Ni4GeSi3 [R3], -3% biaxial strain in the (0001) plane by AM05 → D(E) averaged from about 0.2 eV below to about 0.2 eV above EF 0.447 states/eV per atom
HfTa3C4 [Pm-3m] by PBE → D(E) averaged from about 0.2 eV below to about 0.2 eV above EF 0.286 states/eV per atom
Ti2ZrMoC4 [C2/m, No. 12] by LDA (VWN) → D(E) averaged from about 0.2 eV below to about 0.2 eV above EF 0.348 states/eV per atom
PdPtGe2 [Pmn21, No. 31] by LDA → D(E) averaged from about 0.2 eV below to about 0.2 eV above EF 0.284 states/eV per atom
HfWMo2N4 [P2/m, No. 10], 8 GPa by revPBE → D(E) averaged from about 0.2 eV below to about 0.2 eV above EF 0.445 states/eV per atom
Ru3HgC [Pm-3m, No. 221], -2% [110] uniaxial strain by r2SCAN → D(E) averaged from about 0.2 eV below to about 0.2 eV above EF 0.620 states/eV per atom
VMoN2 [P-6m2, No. 187] by PBEsol → D(E) averaged from about 0.2 eV below to about 0.2 eV above EF 0.484 states/eV per atom, average band velocity magnitude at EF 4.167 10⁵ m/s
CdI2-type PdTe2, ε_biax = -0.8% in the (0001) plane by PBEsol → D(E) averaged from about 0.2 eV below to about 0.2 eV above EF 0.461 states/eV per atom, average band velocity magnitude at EF 7.219 10⁵ m/s, strain energy per atom 1.240 meV atom⁻¹, half-trace of the in-plane stress tensor (compression negative) -1.018 GPa
A15 Nb3Ge, ε_biax = +2% in the (110) plane by RPBE → D(E) averaged from about 0.2 eV below to about 0.2 eV above EF 1.224 states/eV per atom
CuFeP [P-62m] by LDA → D(E) averaged from about 0.2 eV below to about 0.2 eV above EF 0.574 states/eV per atom, spin polarization near EF -5.11 %, maximum atom-resolved spin moment 1.837 μ_B
LiC [P63/mmc, No. 194] by PBE → D(E) averaged from about 0.2 eV below to about 0.2 eV above EF 0.447 states/eV per atom
BaAl2PbO6 [P4/mmm, No. 123] by r²SCAN+rVV10 → D(E) averaged from about 0.2 eV below to about 0.2 eV above EF 0.455 states/eV per atom
Ta2W2CN [P2/m] by r2SCAN → D(E) averaged from about 0.2 eV below to about 0.2 eV above EF 0.426 states/eV per atom
Ba3Al2Sn2 [Immm, No. 71], ε_biax = +1.6% in the (001) plane by r2SCAN → D(E) averaged from about 0.2 eV below to about 0.2 eV above EF 0.319 states/eV per atom, strain energy per atom 3.756 meV atom⁻¹, half-trace of the in-plane stress tensor (compression negative) 1.112 GPa
Co2NiSi6 [I4/mmm, No. 139], ε_biax = +1% in the (001) plane by PBEsol → D(E) averaged from about 0.2 eV below to about 0.2 eV above EF 0.245 states/eV per atom, strain energy per atom 1.805 meV atom⁻¹, half-trace of the in-plane stress tensor (compression negative) 2.281 GPa
D03 Fe3Ga by WC → D(E) averaged from about 0.2 eV below to about 0.2 eV above EF 0.834 states/eV per atom, average band velocity magnitude at EF 2.514 10⁵ m/s, spin polarization near EF -35.82 %, maximum atom-resolved spin moment 2.383 μ_B [measured: ordered moment 2.5 μB (for Fe)]